Calculated properties

Crystal & Symmetry & Theory & Volume [Å³/atom] & experimental value \\
\hline
ErMnGe & Pnma, no. 62 & DFT-r2SCAN & 19.3 & volume 19.19 Å³/atom (diffraction) \\
Zr2FePd & P4/mmm & DFT-r2SCAN & 17.6 & - \\
Y4Pd3Pt & Pmm2, no. 25 & DFT-r2SCAN & 22.3 & - \\
Rb2MnFeCl6 & Immm, no. 71 & r²SCAN+U+rVV10 & 24.8 & - \\
Ta4CoP & I422, no. 97 & DFT-r2SCAN & 15.3 & - \\
KMnNpCl6 & P-31c, no. 163 & r²SCAN+U+rVV10 & 29.6 & - \\
Li2V(CO3)(PO4) & P21, no. 4 & r²SCAN+U & 10.9 & - \\
Pd6Pt2Au3 & P-1 & DFT-r2SCAN & 15.7 & - \\
RbVO2(HPO4) & Pbca, no. 61 & DFT-r2SCAN & 13.9 & - \\
TiPd9Te2 & P4/mmm, no. 123 & DFT-r2SCAN & 16.2 & - \\
C14H14Cl2HgN2O & P-1, no. 2 & r²SCAN+rVV10 & 10.8 & volume 11.55 Å³/atom (293 K, diffraction) \\
Sc8ZrN6 & R-3, no. 148 & DFT-r2SCAN & 14.2 & - \\
EuPd2Bi2 & P4/nmm & r²SCAN+rVV10 & 24.6 & - \\
Ca2Ir3CuGe4 & P-4m2, no. 115 & DFT-r2SCAN & 17.9 & - \\
Y4ScZn5 & P4/mmm, no. 123 & DFT-r2SCAN & 21.8 & - \\
LaGeF7 & P21/c, no. 14 & DFT-r2SCAN & 14.7 & - \\
LiRaCuF6 & P312, no. 149 & DFT-r2SCAN & 15.0 & - \\
C12H18Cl2N2O2 & P-1, no. 2 & r²SCAN+rVV10 & 9.4 & - \\
MgSc3Zr2N6 & C2/m, no. 12 & DFT-r2SCAN & 11.5 & - \\
Sc3InO2 & Pmmn & DFT-r2SCAN & 18.0 & - \\
AlPO4-11 & Ima2, no. 46 & DFT-r2SCAN & 18.1 & AlPO4 (P3121): volume 12.86 Å³/atom (diffraction) \\
C14H18N2S6 & P-1, no. 2 & r²SCAN+rVV10 & 10.5 & volume 10.94 Å³/atom (100 K, diffraction) \\
LaMgTl & P-62m, no. 189 & DFT-r2SCAN & 28.6 & volume 28.07 Å³/atom (diffraction) \\
PbZnIn2O6 & R3, no. 146 & DFT-r2SCAN & 12.6 & - \\